Relaxed structures from a DFT study of Ru on Zn's site in ZnS (F-43m)

They can include metastable forms and reference structures, such as a clean host or a free molecule. Learned potentials proposed many of the starting structures, and made any amorphous part.

A periodic cell (RuS64Zn63, charge +1, atomic moments summing to 0.8 μB), relaxed in r2SCAN:
128
Lattice="-10.7802 0 10.7802 0 10.7802 10.7802 -10.7802 10.7802 0" pbc="T T T"
Zn -5.398 5.395 0.004
Zn -8.076 8.091 0.032
Zn -2.704 0.036 2.704
Zn -5.397 2.7 2.698
Zn -8.084 5.388 2.697
Zn -2.688 5.371 2.689
Zn -10.75 8.092 2.707
Zn -5.373 8.06 2.698
Zn -10.784 13.475 2.723
Zn -8.006 10.721 2.776
S -4.041 4.034 4.042
S -6.738 6.729 4.044
S -9.427 9.424 4.067
S -12.12 12.12 4.051
Zn -5.391 0.012 5.39
Zn -8.083 2.7 5.384
Zn -2.699 2.7 5.398
Zn -10.777 5.395 5.383
Zn -5.39 5.385 5.391
Zn -0.005 5.394 5.397
Zn -13.472 8.091 5.396
Zn -8.083 8.059 5.41
Zn -2.698 8.061 5.374
Zn -10.777 10.779 5.414
Zn -5.391 10.758 5.39
Zn -8.083 13.475 5.403
S -6.739 4.034 6.74
S -4.042 6.73 6.739
S -12.128 9.427 6.744
S -6.742 9.42 6.743
S -14.82 12.124 6.743
S -9.43 12.128 6.743
S -12.126 14.82 6.743
S -9.438 6.72 6.752
Zn -2.775 10.726 8.005
Zn -8.078 0.036 8.076
Zn -5.385 2.7 8.083
Zn -13.476 5.401 8.085
Zn -8.092 5.37 8.093
Zn -2.696 5.389 8.085
Zn -16.166 8.091 8.089
Zn -10.779 8.085 8.091
Zn -5.408 8.061 8.084
Zn -0.031 8.093 8.075
Zn -13.471 10.781 8.091
Zn -8.088 10.776 8.088
Zn -10.782 13.474 8.091
Zn -5.404 13.476 8.082
Zn -8.091 16.172 8.09
S -9.448 4.006 9.446
S -12.127 6.731 9.435
S -6.75 6.721 9.438
S -14.818 9.427 9.434
S -9.433 9.429 9.434
S -4.063 9.427 9.428
S -17.512 12.12 9.442
S -12.127 12.125 9.435
S -6.742 12.128 9.43
S -14.819 14.82 9.435
S -9.433 14.823 9.434
S -12.123 17.525 9.438
Zn -2.705 8.093 10.75
Ru -10.783 0.109 10.779
Zn -10.781 5.393 10.781
Zn -5.385 5.393 10.776
Zn -13.471 8.085 10.783
Zn -8.091 8.085 10.778
Zn -16.15 10.779 10.784
Zn -10.781 10.779 10.781
Zn -5.413 10.78 10.777
Zn -18.842 13.476 10.777
Zn -13.471 13.474 10.78
Zn -8.09 13.474 10.782
Zn -2.724 13.479 10.781
Zn -10.78 16.162 10.781
S -12.115 4.006 12.116
S -14.81 6.721 12.124
S -9.434 6.73 12.126
S -17.496 9.424 12.135
S -12.127 9.429 12.128
S -6.743 9.428 12.127
S -14.819 12.128 12.131
S -9.434 12.126 12.127
S -4.049 12.121 12.12
S -17.519 14.817 12.135
S -12.128 14.823 12.128
S -6.741 14.82 12.127
S -14.808 17.537 12.126
S -9.438 17.524 12.125
S -12.061 20.283 12.066
S -20.158 12.052 12.184
Zn -8.086 5.399 13.475
Zn -10.783 8.085 13.47
Zn -5.397 8.091 13.471
Zn -13.474 10.776 13.473
Zn -8.09 10.782 13.471
Zn -16.159 13.475 13.478
Zn -10.779 13.474 13.471
Zn -13.471 16.172 13.47
S -12.123 6.722 14.811
S -14.818 9.42 14.819
S -9.434 9.428 14.818
S -17.498 12.136 14.843
S -12.132 12.129 14.818
S -6.742 12.124 14.82
S -20.206 14.818 14.824
S -14.822 14.834 14.819
S -9.434 14.82 14.82
S -17.518 17.523 14.823
S -12.127 17.536 14.808
S -14.811 20.217 14.811
Zn -10.784 10.78 16.148
Zn -8.09 8.091 16.164
Zn -13.48 13.477 16.157
Zn -16.171 16.176 16.17
S -12.133 9.426 17.497
S -14.845 12.138 17.496
S -9.442 12.121 17.511
S -17.522 14.834 17.52
S -12.138 14.822 17.514
S -20.216 17.536 17.534
S -14.825 17.523 17.517
S -17.531 20.217 17.53
Zn -10.781 13.481 18.834
S -12.187 12.064 20.152
S -14.826 14.821 20.205
S -17.535 17.537 20.216
S -20.277 20.284 20.281

A periodic cell (RuS27Zn26, atomic moments summing to 1.7 μB), relaxed in r2SCAN with forces of up to 0.16 eV/Å left:
54
Lattice="-8.0852 0 8.0852 0 8.0852 8.0852 -8.0852 8.0852 0" pbc="T T T"
Zn -2.655 0.009 2.665
Zn -5.389 2.684 2.712
Zn -8.053 5.386 2.7
Zn -2.716 5.388 2.696
Zn -5.388 8.096 2.707
S -9.428 9.426 4.049
S -4.054 4.029 4.058
S -6.732 6.739 4.054
Zn -10.78 5.406 5.386
Zn -5.397 5.392 5.404
Zn -0.029 5.364 5.355
Zn -8.084 8.091 5.399
Zn -10.808 10.758 5.399
S -6.743 4.035 6.744
S -9.436 6.735 6.742
S -4.041 6.736 6.735
S -6.731 9.43 6.739
S -9.446 12.098 6.728
S -12.159 9.412 6.755
Ru -8.04 0.013 8.051
Zn -10.794 2.716 8.079
Zn -8.089 5.396 8.087
Zn -2.677 5.404 8.068
Zn -10.789 8.086 8.088
Zn -5.388 8.09 8.086
Zn -13.476 10.801 8.11
Zn -8.089 10.778 8.083
Zn -5.381 13.451 8.097
S -9.442 4.048 9.433
S -12.14 6.732 9.433
S -6.741 6.738 9.432
S -9.438 9.423 9.43
S -4.039 9.426 9.432
S -12.105 12.148 9.43
S -6.73 12.096 9.438
S -9.35 14.825 9.381
S -14.811 9.464 9.488
Zn -8.094 2.724 10.795
Zn -5.385 5.406 10.771
Zn -8.092 8.089 10.781
Zn -10.779 10.789 10.775
S -9.449 6.731 12.119
S -12.123 9.447 12.122
S -6.748 9.417 12.141
S -14.806 12.134 12.119
S -9.441 12.147 12.11
S -12.113 14.841 12.113
Zn -10.788 8.103 13.467
Zn -13.474 10.786 13.473
Zn -8.099 10.808 13.46
Zn -13.501 16.148 13.491
S -9.47 9.471 14.795
S -12.124 12.133 14.805
S -14.849 14.737 14.829

A periodic cell (RuS27Zn26, charge +2), relaxed in HSE06:
54
Lattice="-8.0852 0 8.0852 0 8.0852 8.0852 -8.0852 8.0852 0" pbc="T T T"
Zn -2.728 2.736 0.069
Zn -5.338 5.348 0.06
Zn -2.741 0.07 2.739
Zn -5.387 2.711 2.7
Zn -0.067 2.739 2.73
Zn -8.027 5.347 2.747
Zn -2.702 5.395 2.702
Zn -5.348 8.033 2.736
S -4.042 4.045 4.043
S -6.743 6.746 4.052
S -9.427 9.428 4.054
Zn -5.344 0.071 5.344
Zn -0.059 5.35 5.34
Zn -8.017 2.736 5.358
Zn -2.699 2.71 5.385
Zn -10.763 5.406 5.407
Zn -5.385 5.395 5.382
Zn -2.734 8.031 5.352
Zn -8.085 8.094 5.413
Zn -5.403 10.769 5.403
S -6.742 4.06 6.743
S -9.431 6.742 6.739
S -4.054 6.745 6.743
S -12.114 9.428 6.742
S -6.741 9.433 6.741
S -9.426 12.122 6.743
Zn -5.355 2.739 8.016
Zn -2.745 5.351 8.024
Zn -8.086 5.423 8.085
Zn -10.757 8.093 8.085
Zn -5.415 8.094 8.084
Zn -8.086 10.767 8.085
Ru -8.079 16.124 8.09
S -9.427 4.06 9.429
S -12.117 6.746 9.428
S -6.738 6.741 9.432
S -14.893 9.368 9.359
S -9.429 9.433 9.43
S -4.056 9.429 9.43
S -12.133 12.12 9.442
S -6.743 12.122 9.427
S -9.392 14.866 9.39
Zn -5.407 5.407 10.763
Zn -8.086 8.093 10.756
Zn -10.767 10.769 10.768
S -9.427 6.746 12.118
S -12.125 9.447 12.13
S -6.742 9.428 12.116
S -14.812 12.119 12.123
S -9.443 12.117 12.136
S -12.126 14.812 12.129
S -12.119 12.117 14.814
S -9.355 9.361 14.903
S -14.861 14.866 14.865

A periodic cell (RuS27Zn26, charge +1, net moment 1 μB), relaxed in HSE06:
54
Lattice="-8.0852 0 8.0852 0 8.0852 8.0852 -8.0852 8.0852 0" pbc="T T T"
Zn -5.385 5.399 0.038
Zn -2.708 0.047 2.71
Zn -5.395 2.701 2.696
Zn -2.684 5.345 2.687
Zn -8.055 5.399 2.708
Zn -8.09 10.781 2.73
Zn -5.324 8.016 2.77
S -4.043 4.024 4.049
S -6.732 6.718 4.076
S -9.425 9.424 4.063
Zn -2.766 8.022 5.325
Zn -5.383 0.046 5.383
Zn -5.404 5.345 5.409
Zn -10.778 5.408 5.4
Zn -0.035 5.401 5.387
Zn -8.082 8.081 5.413
Zn -10.779 10.786 5.4
Zn -5.404 10.783 5.405
S -9.429 6.728 6.749
S -4.069 6.72 6.737
S -6.741 9.433 6.745
S -9.427 12.13 6.749
S -6.757 3.995 6.759
S -12.116 9.423 6.753
Ru -8.088 0.102 8.09
Zn -8.089 5.384 8.089
Zn -2.703 5.4 8.057
Zn -10.766 8.081 8.095
Zn -5.409 8.082 8.084
Zn -13.45 10.781 8.087
Zn -8.087 10.778 8.091
Zn -2.729 10.784 8.087
S -9.418 3.995 9.421
S -12.103 6.718 9.446
S -6.746 6.727 9.431
S -9.433 9.432 9.436
S -4.057 9.425 9.428
S -12.12 12.143 9.44
S -6.744 12.13 9.434
S -9.365 14.9 9.374
S -14.774 9.346 9.49
Zn -5.4 5.408 10.778
Zn -8.093 8.082 10.767
Zn -10.773 10.783 10.772
S -9.441 6.72 12.107
S -6.75 9.425 12.119
S -12.131 9.458 12.13
S -14.821 12.142 12.144
S -9.443 12.145 12.119
S -12.13 14.836 12.132
Zn -8.089 10.786 13.445
S -9.491 9.362 14.768
S -12.143 12.144 14.822
S -14.89 14.901 14.898

A periodic cell (RuS27Zn26, net moment 2 μB), relaxed in HSE06:
54
Lattice="-8.0852 0 8.0852 0 8.0852 8.0852 -8.0852 8.0852 0" pbc="T T T"
Zn -5.396 5.377 0.025
Zn -8.054 5.376 2.695
Zn -2.702 5.395 2.696
S -4.042 4.03 4.044
S -6.727 6.735 4.04
S -9.426 9.42 4.029
Zn -8.09 2.725 5.38
Zn -10.78 5.406 5.39
Zn -5.384 5.394 5.39
Zn -0.031 5.374 5.388
Zn -8.08 8.087 5.384
Zn -10.797 10.75 5.379
S -6.737 4.049 6.739
S -9.433 6.745 6.739
S -4.031 6.737 6.731
S -12.15 9.418 6.747
S -6.731 9.426 6.735
S -9.444 12.087 6.728
Ru -8.077 0.018 8.087
Zn -10.784 2.722 8.076
Zn -5.386 2.722 8.095
Zn -8.086 5.402 8.085
Zn -2.687 5.38 8.06
Zn -10.79 8.087 8.091
Zn -5.381 8.087 8.08
Zn -8.085 10.769 8.085
S -9.433 4.05 9.433
S -12.138 6.737 9.441
S -6.736 6.744 9.433
S -9.437 9.425 9.437
S -4.02 9.419 9.425
S -12.115 12.147 9.436
S -6.725 12.087 9.444
S -9.364 14.788 9.377
S -14.799 9.478 9.471
Zn -10.742 16.152 10.745
Zn -8.083 2.728 10.793
Zn -5.389 5.407 10.78
Zn -13.474 8.105 10.786
Zn -8.091 8.086 10.787
Zn -10.781 10.787 10.78
Zn -5.375 10.75 10.792
S -9.442 6.735 12.133
S -12.126 9.444 12.129
S -6.744 9.42 12.144
S -14.816 12.146 12.14
S -9.437 12.146 12.116
S -12.126 14.843 12.128
Zn -10.779 8.107 13.473
Zn -13.474 10.787 13.475
Zn -13.513 16.15 13.508
S -9.454 9.476 14.793
S -12.137 12.146 14.819
S -14.885 14.78 14.876

A periodic cell (RuS27Zn26, charge -1, net moment 3 μB), relaxed in HSE06:
54
Lattice="-8.0852 0 8.0852 0 8.0852 8.0852 -8.0852 8.0852 0" pbc="T T T"
S -4.042 4.042 4.044
S -6.734 6.732 4.038
S -9.434 9.431 4.039
Zn -5.395 5.397 5.396
Zn -8.083 8.09 5.378
Zn -10.778 10.78 5.392
S -6.735 4.034 6.738
S -9.431 6.738 6.74
S -4.036 6.732 6.737
S -12.131 9.432 6.736
S -6.738 9.43 6.74
S -9.435 12.129 6.736
Ru -8.086 0.011 8.084
Zn -8.085 5.383 8.085
Zn -10.793 8.09 8.086
Zn -5.377 8.089 8.084
Zn -13.486 10.771 8.11
Zn -8.085 10.798 8.085
Zn -10.768 13.49 8.108
S -9.433 4.035 9.435
S -12.132 6.731 9.436
S -6.738 6.737 9.432
S -9.43 9.43 9.432
S -4.036 9.431 9.436
S -12.128 12.127 9.432
S -6.732 12.129 9.437
S -14.787 9.462 9.47
S -9.457 14.79 9.461
Zn -10.775 5.396 10.776
Zn -13.482 8.111 10.773
Zn -8.086 8.09 10.793
Zn -16.147 10.772 10.77
Zn -10.786 10.791 10.785
Zn -5.391 10.779 10.778
Zn -13.47 13.477 10.785
Zn -8.106 13.488 10.77
Zn -10.766 16.149 10.766
S -9.434 6.732 12.133
S -12.127 9.437 12.129
S -6.734 9.431 12.134
S -14.823 12.128 12.127
S -9.433 12.127 12.129
S -12.127 14.826 12.129
Zn -10.773 8.111 13.482
Zn -13.471 10.792 13.47
Zn -8.108 10.773 13.485
Zn -16.148 13.489 13.487
Zn -10.785 13.476 13.471
Zn -13.489 16.149 13.49
S -9.469 9.464 14.785
S -12.126 12.127 14.824
S -14.796 14.79 14.797
Zn -10.769 10.773 16.146
Zn -13.486 13.489 16.148

A periodic cell (RuS27Zn26, charge -2, net moment 2 μB), relaxed in HSE06:
54
Lattice="-8.0852 0 8.0852 0 8.0852 8.0852 -8.0852 8.0852 0" pbc="T T T"
S -4.058 4.037 4.028
S -6.745 6.753 4.005
S -9.453 9.418 4.017
Zn -8.085 2.794 5.346
Zn -2.711 2.682 5.377
Zn -5.393 5.431 5.361
Zn -8.085 8.09 5.366
Zn -1.973 7.524 6.113
S -6.718 4.076 6.728
S -9.449 6.738 6.722
S -12.156 9.418 6.72
S -6.735 9.425 6.727
S -9.448 12.098 6.724
S -4.063 6.667 6.78
Zn -5.467 2.64 8.106
Zn -10.821 2.794 8.083
Zn -8.094 5.396 8.078
Zn -10.806 8.09 8.087
Zn -5.368 8.088 8.066
Zn -8.095 10.775 8.077
Zn -10.82 13.402 8.153
S -6.741 6.747 9.43
S -12.167 6.754 9.427
S -14.889 9.364 9.371
S -9.445 9.426 9.436
S -4.045 9.452 9.42
S -6.756 12.142 9.414
S -9.486 14.808 9.365
S -9.443 4.076 9.454
S -12.17 12.04 9.457
Zn -8.067 2.642 10.708
Zn -2.684 8.047 10.723
Zn -8.135 13.553 10.71
Zn -10.811 5.432 10.778
Zn -5.404 5.361 10.767
Zn -8.105 8.088 10.802
Zn -13.473 8.227 10.785
Zn -5.415 10.788 10.754
Zn -10.849 10.709 10.868
S -9.391 6.668 12.108
S -6.75 9.452 12.123
S -14.799 12.041 12.088
S -9.454 12.181 12.059
S -12.157 14.833 12.1
S -12.051 9.309 12.207
Zn -13.389 10.71 13.408
Zn -16.105 13.403 13.437
Zn -10.809 13.475 13.447
Zn -5.449 8.048 13.486
S -9.587 9.747 14.664
S -12.198 12.182 14.804
S -14.894 14.81 14.77
Ru -8.352 8.163 15.908
Zn -13.547 13.555 16.121

A periodic cell (RuS27Zn26, charge -4), relaxed in HSE06:
54
Lattice="-8.0852 0 8.0852 0 8.0852 8.0852 -8.0852 8.0852 0" pbc="T T T"
Zn -1.835 2.062 0.524
Zn -5.392 2.755 2.636
Zn -5.393 8.083 2.71
S -4.057 4.088 4.033
S -6.77 6.737 4.034
S -9.461 9.481 4.093
Zn -2.824 7.992 5.222
Zn -2.729 2.748 5.426
Zn -5.441 5.429 5.398
Zn -8.077 8.12 5.386
Zn -7.769 2.102 5.887
S -6.759 4.169 6.714
S -4.059 6.726 6.723
S -9.439 6.772 6.734
S -12.149 9.414 6.687
S -6.707 9.472 6.732
S -9.437 12.187 6.737
Zn -6.082 2.076 7.687
Ru -8.128 0.539 7.929
Zn -8.059 5.441 8.082
Zn -10.804 8.127 8.068
Zn -5.313 8.153 8.083
Zn -8.078 10.834 8.073
Zn -10.773 13.548 8.205
S -12.173 12.1 9.326
S -9.355 15.011 9.28
S -12.158 6.757 9.397
S -6.694 6.794 9.429
S -9.444 9.473 9.415
S -6.739 12.205 9.393
S -9.355 4.159 9.518
S -3.998 9.47 9.467
S -14.877 9.377 9.682
Zn -10.807 5.427 10.728
Zn -13.402 13.443 10.715
Zn -8.226 13.575 10.697
Zn -8.088 8.131 10.76
Zn -10.802 10.944 10.775
Zn -10.72 16.137 10.75
Zn -16.108 10.844 10.868
S -9.424 6.721 12.068
S -6.662 9.41 12.053
S -12.175 9.494 12.053
S -9.345 12.127 12.097
S -12.049 14.765 12.1
S -14.766 12.214 12.196
Zn -13.448 16.066 13.408
Zn -8.028 5.508 13.531
Zn -13.354 10.88 13.525
Zn -10.731 13.354 13.469
S -9.818 9.478 14.471
S -14.889 14.99 14.845
S -12.051 12.142 14.911
Zn -13.508 13.55 15.981

A periodic cell (RuS27Zn26, charge -3, net moment 1 μB), relaxed in HSE06:
54
Lattice="-8.0852 0 8.0852 0 8.0852 8.0852 -8.0852 8.0852 0" pbc="T T T"
Zn -1.949 2.082 0.496
Zn -5.376 2.763 2.633
Zn -10.722 8.026 2.701
S -4.049 4.083 4.037
S -6.768 6.755 4.021
S -9.457 9.473 4.101
Zn -2.809 8.02 5.263
Zn -2.728 2.745 5.433
Zn -5.425 5.443 5.375
Zn -8.074 8.113 5.402
Zn -7.761 2.195 5.767
S -6.747 4.16 6.697
S -4.049 6.728 6.727
S -9.435 6.76 6.745
S -12.155 9.411 6.698
S -6.707 9.466 6.744
S -9.436 12.179 6.747
Zn -6.077 2.102 7.659
Ru -8.192 0.551 7.795
Zn -8.069 5.417 8.084
Zn -10.798 8.121 8.078
Zn -5.333 8.128 8.084
Zn -8.075 10.826 8.083
Zn -10.79 13.515 8.203
S -12.187 12.077 9.328
S -9.382 14.99 9.285
S -12.153 6.767 9.421
S -6.703 6.764 9.429
S -9.44 9.467 9.42
S -6.731 12.2 9.398
S -9.36 4.109 9.524
S -3.998 9.43 9.482
S -14.948 9.433 9.638
Zn -10.798 5.424 10.746
Zn -13.399 13.434 10.716
Zn -8.209 13.57 10.695
Zn -13.513 8.121 10.762
Zn -8.085 8.119 10.75
Zn -10.795 10.94 10.77
Zn -16.107 10.885 10.937
S -6.633 9.39 12.032
S -9.422 6.734 12.093
S -12.177 9.49 12.055
S -9.331 12.125 12.091
S -12.038 14.735 12.109
S -14.755 12.227 12.231
Zn -13.409 16.068 13.395
Zn -13.351 10.871 13.548
Zn -10.715 13.337 13.484
Zn -16.126 13.589 13.555
S -9.822 9.631 14.441
S -14.823 14.963 14.843
S -12.036 12.128 14.931
Zn -13.471 13.524 16.029

A periodic cell (RuS27Zn26, charge +2), relaxed in DD-RSH-CAM with forces of up to 0.20 eV/Å left:
54
Lattice="-8.0852 0 8.0852 0 8.0852 8.0852 -8.0852 8.0852 0" pbc="T T T"
Zn -2.728 2.735 0.069
Zn -5.338 5.348 0.06
Zn -2.74 0.07 2.739
Zn -5.387 2.71 2.699
Zn -0.066 2.738 2.729
Zn -8.027 5.346 2.747
Zn -2.701 5.395 2.701
Zn -5.348 8.034 2.737
S -4.042 4.045 4.043
S -6.744 6.747 4.052
S -9.426 9.428 4.055
Zn -5.344 0.071 5.344
Zn -0.059 5.35 5.339
Zn -8.018 2.735 5.359
Zn -2.699 2.709 5.386
Zn -10.763 5.405 5.408
Zn -5.385 5.395 5.382
Zn -2.734 8.032 5.352
Zn -8.085 8.093 5.413
Zn -5.402 10.768 5.403
S -6.743 4.061 6.744
S -9.431 6.742 6.739
S -4.055 6.746 6.743
S -12.113 9.428 6.743
S -6.741 9.434 6.741
S -9.426 12.122 6.744
Zn -5.356 2.738 8.017
Zn -2.745 5.35 8.024
Zn -8.086 5.424 8.085
Zn -10.756 8.093 8.086
Zn -5.415 8.093 8.084
Zn -8.086 10.767 8.085
Ru -8.079 16.125 8.09
S -9.427 4.06 9.428
S -12.116 6.747 9.428
S -6.738 6.742 9.432
S -14.893 9.367 9.36
S -9.43 9.434 9.431
S -4.057 9.429 9.428
S -12.133 12.12 9.443
S -6.744 12.122 9.427
S -9.39 14.867 9.389
Zn -5.407 5.407 10.763
Zn -8.086 8.093 10.755
Zn -10.767 10.769 10.768
S -9.427 6.747 12.118
S -12.125 9.448 12.13
S -6.743 9.428 12.115
S -14.811 12.119 12.123
S -9.444 12.117 12.137
S -12.126 14.81 12.129
S -12.119 12.117 14.813
S -9.355 9.36 14.903
S -14.863 14.867 14.867

A periodic cell (RuS27Zn26, charge +1, net moment 1 μB), relaxed in DD-RSH-CAM:
54
Lattice="-8.0852 0 8.0852 0 8.0852 8.0852 -8.0852 8.0852 0" pbc="T T T"
Zn -5.389 5.401 0.039
Zn -2.707 0.047 2.709
Zn -5.394 2.699 2.697
Zn -2.68 5.338 2.684
Zn -8.053 5.401 2.705
Zn -8.085 10.779 2.731
Zn -5.318 8.008 2.776
S -4.043 4.025 4.049
S -6.732 6.716 4.08
S -9.424 9.424 4.063
Zn -2.772 8.015 5.319
Zn -5.384 0.046 5.384
Zn -5.407 5.338 5.413
Zn -10.779 5.407 5.4
Zn -0.035 5.403 5.391
Zn -8.082 8.081 5.414
Zn -10.779 10.785 5.4
Zn -5.405 10.784 5.406
S -9.429 6.728 6.749
S -4.072 6.719 6.737
S -6.741 9.434 6.745
S -9.427 12.129 6.748
S -6.76 3.989 6.762
S -12.116 9.424 6.754
Ru -8.089 0.118 8.089
Zn -8.089 5.383 8.089
Zn -2.699 5.403 8.056
Zn -10.765 8.081 8.095
Zn -5.41 8.081 8.085
Zn -13.448 10.778 8.093
Zn -8.087 10.777 8.091
Zn -2.731 10.782 8.082
S -9.415 3.988 9.418
S -12.099 6.716 9.446
S -6.746 6.728 9.43
S -9.433 9.433 9.436
S -4.057 9.426 9.426
S -12.117 12.148 9.44
S -6.744 12.129 9.434
S -9.357 14.909 9.366
S -14.768 9.34 9.496
Zn -5.399 5.407 10.779
Zn -8.092 8.081 10.766
Zn -10.772 10.785 10.771
S -9.441 6.719 12.104
S -6.751 9.426 12.119
S -12.132 9.463 12.13
S -14.822 12.147 12.146
S -9.443 12.15 12.115
S -12.13 14.836 12.132
Zn -8.095 10.784 13.444
S -9.498 9.357 14.761
S -12.147 12.149 14.822
S -14.897 14.91 14.905

A periodic cell (RuS27Zn26, charge -1, net moment 3 μB), relaxed in DD-RSH-CAM with forces of up to 0.11 eV/Å left:
54
Lattice="-8.0852 0 8.0852 0 8.0852 8.0852 -8.0852 8.0852 0" pbc="T T T"
S -4.039 4.034 4.043
S -6.734 6.735 4.049
S -9.436 9.438 4.036
Zn -5.39 5.393 5.394
Zn -8.09 8.092 5.38
Zn -10.776 10.778 5.397
S -6.734 4.037 6.734
S -9.433 6.729 6.737
S -4.042 6.736 6.737
S -12.136 9.434 6.737
S -6.731 9.434 6.73
S -9.43 12.128 6.737
Ru -8.086 0.011 8.085
Zn -8.085 5.379 8.087
Zn -10.789 8.092 8.081
Zn -5.378 8.093 8.088
Zn -13.488 10.774 8.107
Zn -8.085 10.788 8.085
Zn -10.769 13.491 8.101
S -9.437 4.035 9.437
S -12.124 6.737 9.434
S -6.733 6.733 9.435
S -9.438 9.434 9.441
S -4.032 9.434 9.439
S -12.125 12.13 9.424
S -6.738 12.127 9.434
S -14.78 9.467 9.473
S -9.463 14.783 9.464
Zn -10.777 5.395 10.777
Zn -13.485 8.103 10.771
Zn -8.082 8.091 10.791
Zn -16.147 10.773 10.767
Zn -10.791 10.795 10.793
Zn -5.394 10.778 10.775
Zn -13.468 13.469 10.789
Zn -8.1 13.493 10.77
Zn -10.763 16.15 10.767
S -9.435 6.736 12.128
S -12.129 9.422 12.127
S -6.732 9.434 12.135
S -14.832 12.128 12.131
S -9.422 12.131 12.126
S -12.128 14.831 12.127
Zn -10.772 8.106 13.484
Zn -13.463 10.795 13.465
Zn -8.107 10.773 13.486
Zn -16.153 13.493 13.486
Zn -10.789 13.47 13.466
Zn -13.49 16.15 13.49
S -9.474 9.469 14.781
S -12.129 12.131 14.833
S -14.791 14.785 14.793
Zn -10.769 10.772 16.148
Zn -13.487 13.492 16.156

A periodic cell (RuS27Zn26, charge -2, net moment 2 μB), relaxed in DD-RSH-CAM:
54
Lattice="-8.0852 0 8.0852 0 8.0852 8.0852 -8.0852 8.0852 0" pbc="T T T"
S -4.058 4.037 4.027
S -6.746 6.754 4.002
S -9.453 9.42 4.018
Zn -8.082 2.799 5.341
Zn -2.71 2.683 5.377
Zn -5.394 5.432 5.357
Zn -8.085 8.089 5.366
Zn -1.983 7.536 6.104
S -6.716 4.079 6.728
S -9.45 6.739 6.722
S -12.154 9.42 6.719
S -6.738 9.43 6.728
S -9.451 12.105 6.721
S -4.069 6.669 6.779
Zn -5.468 2.638 8.105
Zn -10.827 2.798 8.085
Zn -8.094 5.395 8.078
Zn -10.806 8.089 8.086
Zn -5.37 8.089 8.066
Zn -8.097 10.781 8.075
Zn -10.824 13.401 8.153
S -6.741 6.748 9.43
S -12.17 6.755 9.426
S -14.888 9.357 9.372
S -9.444 9.43 9.434
S -4.046 9.452 9.421
S -6.755 12.142 9.415
S -9.493 14.807 9.369
S -9.443 4.078 9.456
S -12.17 12.03 9.463
Zn -8.068 2.639 10.707
Zn -2.685 8.048 10.726
Zn -8.133 13.554 10.706
Zn -10.815 5.433 10.777
Zn -8.105 8.089 10.8
Zn -13.466 8.225 10.793
Zn -5.414 10.787 10.755
Zn -13.49 13.445 10.767
Zn -10.847 10.696 10.878
S -9.392 6.67 12.102
S -6.748 9.451 12.123
S -14.793 12.032 12.088
S -9.453 12.184 12.054
S -12.156 14.834 12.101
S -12.027 9.28 12.231
Zn -13.379 10.697 13.41
Zn -16.105 13.403 13.433
Zn -10.809 13.472 13.448
Zn -5.445 8.049 13.486
S -9.596 9.76 14.656
S -12.203 12.185 14.805
S -14.889 14.81 14.763
Ru -8.352 8.172 15.907
Zn -13.551 13.557 16.123

A periodic cell (RuS27Zn26, charge -3, net moment 1 μB), relaxed in DD-RSH-CAM:
54
Lattice="-8.0852 0 8.0852 0 8.0852 8.0852 -8.0852 8.0852 0" pbc="T T T"
Zn -1.959 2.097 0.486
Zn -5.377 2.769 2.63
Zn -10.723 8.023 2.703
S -4.048 4.084 4.035
S -6.77 6.753 4.018
S -9.461 9.479 4.097
Zn -2.816 8.012 5.252
Zn -2.73 2.746 5.434
Zn -5.42 5.444 5.371
Zn -8.074 8.115 5.396
Zn -7.777 2.224 5.754
S -6.744 4.17 6.698
S -4.048 6.726 6.73
S -9.435 6.766 6.742
S -12.154 9.415 6.698
S -6.708 9.466 6.742
S -9.435 12.18 6.745
Zn -6.069 2.119 7.675
Ru -8.2 0.566 7.786
Zn -8.07 5.423 8.084
Zn -10.8 8.123 8.078
Zn -5.331 8.13 8.083
Zn -8.074 10.825 8.083
Zn -10.794 13.505 8.202
S -12.204 12.051 9.309
S -9.386 14.996 9.274
S -12.155 6.768 9.419
S -6.701 6.769 9.429
S -9.439 9.466 9.419
S -6.733 12.207 9.395
S -9.356 4.116 9.527
S -3.999 9.432 9.485
S -14.966 9.425 9.643
Zn -10.802 5.424 10.744
Zn -13.402 13.423 10.708
Zn -8.21 13.573 10.691
Zn -13.518 8.117 10.757
Zn -8.085 8.119 10.753
Zn -10.794 10.933 10.767
Zn -16.104 10.893 10.945
S -6.629 9.395 12.028
S -12.182 9.489 12.05
S -9.419 6.729 12.089
S -9.312 12.105 12.097
S -12.031 14.713 12.114
S -14.744 12.232 12.248
Zn -13.41 16.069 13.395
Zn -10.702 13.317 13.499
Zn -13.337 10.868 13.564
Zn -16.124 13.595 13.563
S -9.838 9.631 14.433
S -14.82 14.969 14.852
S -12.01 12.104 14.967
Zn -13.466 13.519 16.028

A periodic cell (RuS27Zn26, charge -4), relaxed in DD-RSH-CAM with forces of up to 0.10 eV/Å left:
54
Lattice="-8.0852 0 8.0852 0 8.0852 8.0852 -8.0852 8.0852 0" pbc="T T T"
Zn -1.843 2.077 0.511
Zn -5.395 2.76 2.634
Zn -10.722 8.057 2.666
Zn -5.389 8.069 2.71
S -4.057 4.089 4.031
S -6.77 6.733 4.034
S -9.464 9.489 4.09
Zn -2.835 7.98 5.21
Zn -2.73 2.751 5.427
Zn -5.438 5.426 5.395
Zn -8.076 8.124 5.379
Zn -7.784 2.124 5.886
S -6.759 4.18 6.716
S -4.061 6.722 6.726
S -9.439 6.781 6.729
S -12.148 9.422 6.689
S -6.708 9.471 6.73
S -9.436 12.19 6.736
Zn -6.079 2.095 7.705
Ru -8.134 0.545 7.929
Zn -8.059 5.453 8.081
Zn -10.806 8.13 8.067
Zn -5.309 8.157 8.081
Zn -8.078 10.833 8.073
Zn -10.775 13.541 8.202
S -12.187 12.077 9.31
S -9.359 15.015 9.274
S -12.155 6.754 9.393
S -6.69 6.803 9.43
S -9.443 9.472 9.414
S -6.74 12.214 9.39
S -9.351 4.171 9.517
S -3.999 9.479 9.466
S -14.887 9.352 9.686
Zn -10.811 5.425 10.727
Zn -13.406 13.435 10.708
Zn -8.226 13.575 10.696
Zn -8.087 8.133 10.764
Zn -10.798 10.937 10.771
Zn -16.106 10.842 10.858
S -12.18 9.495 12.047
S -9.421 6.716 12.064
S -6.662 9.419 12.052
S -9.326 12.107 12.106
S -12.043 14.75 12.103
S -14.761 12.213 12.204
Zn -13.449 16.074 13.41
Zn -8.027 5.512 13.537
Zn -13.345 10.877 13.539
Zn -10.719 13.338 13.481
S -9.832 9.463 14.469
S -12.03 12.123 14.941
S -14.89 15.001 14.852
Zn -13.506 13.549 15.98
